Computed values

DFT (PBE) run on Zr₃Ta₃In₄ (space group Amm2) finished: crystallographic density D_x = 9.992 g/cm3, mean NN distance = 2.829 Å, length of lattice vector a = 3.668 Å, b-axis length = 10.71 Å, cell parameter along the c axis = 10.79 Å, mean distance between the In site and its first-shell neighbors = 2.987 Å
DFT (PBE) run on TiTa3C4 (space group Pmmm) finished: crystallographic density D_x = 12.09 g/cm3, mean NN distance = 2.209 Å, length of lattice vector a = 3.144 Å, b-axis length = 4.438 Å, cell parameter along the c axis = 6.285 Å, ⟨d_NN⟩ (Ti site, 6-fold coordination) = 2.212 Å
GFN1-xTB (tight binding) run on TaW6 (space group I4/mmm), +1.5% biaxial strain in the (001) plane, other dimensions held finished: strain energy = 15.44 meV atom⁻¹, mean in-plane normal stress in the tension-positive convention = 9.318 GPa
DFT (PBEsol) run on ordered Hf₀.₅Ti₀.₅O₂ (space group P-4m2) finished: V/N = 10 A^3/atom
DFT (PBEsol) run on lutetium scandate (LuScO₃) (space group R3m) finished: incompressibility = 170 GPa
SevenNet-l3i5 (machine-learned potential) run on Mg4SnSiO8 (space group P3m1) finished: formation energy from the elements = -2.4 eV/atom
GLLB-SC run on ordered BaHf₀.₅Zr₀.₅O₃ (space group P4/mmm), at 6 GPa (remark: doubtful) finished: hole conductivity effective mass (directional harmonic mean) = 1.446 m0
DFT (PBEsol) run on InAlPSb (space group Pmm2) finished: minimum optical phonon frequency ω_min at the Γ point (imaginary modes negative) = 62.76 cm-1
SevenNet-0 (machine-learned potential) run on InPN₂ (space group P3m1) finished: formation energy from the elements = 0.1 eV/atom
PBE+D3(BJ) run on InCu₇O₄ (space group P2/m) finished: calculated electronic band gap = 0.0 eV
PBE0 run on 1T-tin disulfide, +1.5% shear strain between [11-20] and [1-100] finished: calculated electronic band gap = 2.6 eV; vs measured: unstrained SnS2 (P-3m1): band gap 2.28 eV (single crystal, 300 K, indirect, XPS and IPES)
DFT (PBE) run on Er₂Ti₂Ni₁₅ (space group R-3m) finished: V/N = 13 A^3/atom
r2SCAN meta-GGA run on ScAlN2 (space group R-3m), +1% uniaxial strain along [11-20] finished: V/N = 10 A^3/atom
DFT (PBEsol) run on Ag3Sn (space group Pm-3m) finished: V/N = 18 A^3/atom; vs measured: Ag3Sn (Pmmn): volume 18.49 Å³/atom (diffraction)
DFT (PBEsol) run on Pt4NiSi5 (space group P3m1) finished: N(E) within ~0.2 eV of E_F = 0.370 states/eV per atom
DFT (PBE) run on AgY₂Ge₂ (space group P4/mbm) finished: formation energy from the elements = -0.7 eV/atom
PET-MAD-S 1.6 (machine-learned potential) run on Zr₂CN (space group Imma) finished: ΔE relative to the R-3m configuration = 8.695 meV atom⁻¹
PET-OMat-S (machine-learned potential) run on BiRuTi₂O₆ (space group R3) (remark: without LO-TO splitting) finished: highest Γ-point phonon frequency = 564 cm-1
MEAM (force field) run on hcp Ir (space group P63/mmc), +2% biaxial strain in the (0001) plane, other dimensions held finished: strain energy = 30.54 meV atom⁻¹, mean in-plane normal stress in the tension-positive convention = 16.25 GPa
r2SCAN meta-GGA run on ordered Cs₀.₅Na₀.₅Os₂O₆ (space group I-4m2) finished: N(E) within ~0.4 eV of E_F = 0.523 states/eV per atom
GW (G0W0@PBE) run on B1 lithium fluoride finished: calculated minimum direct band gap = 13.25 eV; vs measured: band gap 13.7 eV (rock salt, mostly low-temperature values)
PBEsol+D3 run on CuSn₃O₄ (space group Pmm2), at 4.5 GPa finished: calculated electronic band gap = 0.0 eV
PET-OMat-S (machine-learned potential) run on AuGaTe₂ (space group R-3m) finished: V/N = 25 A^3/atom
DFT (PBEsol) run on lead metaantimonate (PbSb₂O₆) (space group R3) finished: incompressibility = 56 GPa